{"formula": "InGaN₂", "sg": "P-4m2", "case": "under biaxial strain of +1% in the (100) plane", "xc": "GFN1-xTB (tight binding)", "mean atomic volume [Å³/atom]": 15.0}
{"formula": "NbRuRhCu", "sg": "Pmmm", "xc": "GGA-PBEsol", "mean atomic volume [Å³/atom]": 13.8}
{"formula": "LaZnSi", "sg": "P6₃/mmc", "xc": "r²SCAN", "mean atomic volume [Å³/atom]": 22.5}
{"formula": "CsIF6", "sg": "R-3", "xc": "r²SCAN", "mean atomic volume [Å³/atom]": 18.9}
{"formula": "MnRh₂Al₃", "sg": "P4/mmm", "case": "under biaxial strain of +3% in the (110) plane", "xc": "GGA-PBEsol", "mean atomic volume [Å³/atom]": 13.4}
{"formula": "NiAu₇", "sg": "Fm-3m", "xc": "MS-B86bl", "mean atomic volume [Å³/atom]": 16.3}
{"formula": "CdO", "sg": "P3m1", "xc": "GGA-PBEsol", "mean atomic volume [Å³/atom]": 16.1, "observed": "CdO (Fm-3m): volume 12.95 Å³/atom (diffraction)"}
{"formula": "HfCr₂SiC₄", "sg": "P3m1", "xc": "r²SCAN", "mean atomic volume [Å³/atom]": 11.5}
{"formula": "V2Cu3Ir3", "sg": "P-6m2", "xc": "r²SCAN+SOC", "mean atomic volume [Å³/atom]": 13.0}
{"formula": "NaAuGeSe₂", "sg": "P2/c", "xc": "r²SCAN", "mean atomic volume [Å³/atom]": 25.7}
{"formula": "K₃VSe₄", "sg": "I-43m", "xc": "HSE", "mean atomic volume [Å³/atom]": 32.0}
{"formula": "Nb₂In", "sg": "I4/mmm", "xc": "WC", "mean atomic volume [Å³/atom]": 18.9}
{"formula": "Rb₆ICl₅", "sg": "P-62m", "xc": "r²SCAN+rVV10", "mean atomic volume [Å³/atom]": 37.1}
{"formula": "Sn₃Se₄Te₂", "sg": "P3m1", "case": "at 1 GPa", "xc": "r²SCAN+D3(BJ)", "mean atomic volume [Å³/atom]": 27.4}
{"formula": "MnFeCoSn", "sg": "Pmmm", "xc": "GGA-PBEsol", "mean atomic volume [Å³/atom]": 13.2}
{"formula": "Nb₃In", "sg": "P4/mmm", "xc": "r²SCAN", "mean atomic volume [Å³/atom]": 18.8, "observed": "Nb3In (Pm-3n): volume 18.64 Å³/atom (diffraction)"}